NiPd₂Au [P4/mmm, No. 123]
functional: DFT-r2SCAN
mean atomic volume: 14.7 Å³/atom

TiSBr [Pmmn, No. 59]
functional: PBEsol+DMFT at 600 K, paramagnetic
mass enhancement m*/m from DFT+DMFT: 1.4
DMFT Sommerfeld coefficient Cel/T per formula unit: 5.1 mJ/(mol K²)
largest equal-time local moment ⟨m_z²⟩^(1/2) from dynamical mean-field theory (DMFT): 1.51 μ_B
largest long-time local moment (z component, paramagnetic DMFT): 0.2 μ_B
DMFT bandgap Eg in the PM phase: 0.0 eV

Pt3Ga5Sn [P3m1]
functional: DFT-r2SCAN
magnetization M: 0.00 μB/atom

CsCuCl₂ [P1, No. 1]
functional: r2SCAN+rVV10
ρ_calc: 4.25 g/cm³
energy of cohesion: 3.34 eV/atom

OsN2F3 [C2/c]
functional: DFT-r2SCAN
E_f: -1.08 eV/atom

LiSc₃Al₃Si₂ [P6̄2m, No. 189]
functional: DFT-PBE
magnetization M: 0.00 μB/atom

CaMgVN₃ [Cc, No. 9]
functional: a learned potential, on a structure that the potential relaxed and DFT didn't
volume after relaxation with a machine-learning interatomic potential instead of DFT: 13.47 Å³/atom
MLFF formation energy E_form of the MLFF-optimised structure without DFT re-optimisation: -1.062 eV/atom
ΔE_MLIP vs. competing phases (MLIP-relaxed, not DFT-relaxed): 30 meV per atom

Li₃BiN₂ [Cm, No. 8]
functional: DFT-r2SCAN
calculated minimum direct band gap: 1.87 eV

TlCr₃V₂Se₈ [C2/m, No. 12]
functional: DFT-r2SCAN
mean atomic volume: 21.4 Å³/atom

NaMoF₄ [C2/c, No. 15]
functional: DFT-HSE06
mean atomic volume: 14.3 Å³/atom

CuFeSiO₄ [I4̄, No. 82]
functional: r2SCAN+U
E_f: -1.93 eV/atom

orthorhombic perovskite lanthanum scandium oxide
functional: r2SCAN+U
calculated minimum direct band gap: 4.50 eV
measured: band gap 6.0 eV (onset of optical conductivity)

K3AlNb2O8 [P-3m1]
functional: DFT-r2SCAN
E_f: -2.68 eV/atom

Sr₄Bi₂O [I4/mmm, No. 139]
functional: DFT-HSE06
mean atomic volume: 31.6 Å³/atom

MnBe4P [F-43m]
functional: DFT-r2SCAN
ρ_calc: 4.05 g/cm³
signed distance to the hull of all other phases (positive above): 294 meV per atom
energy of cohesion: 3.60 eV/atom
N(EF): 0.19 per eV per atom

LiAu₂As [C2, No. 5]
functional: DFT-PBE
calculated minimum direct band gap: 0.54 eV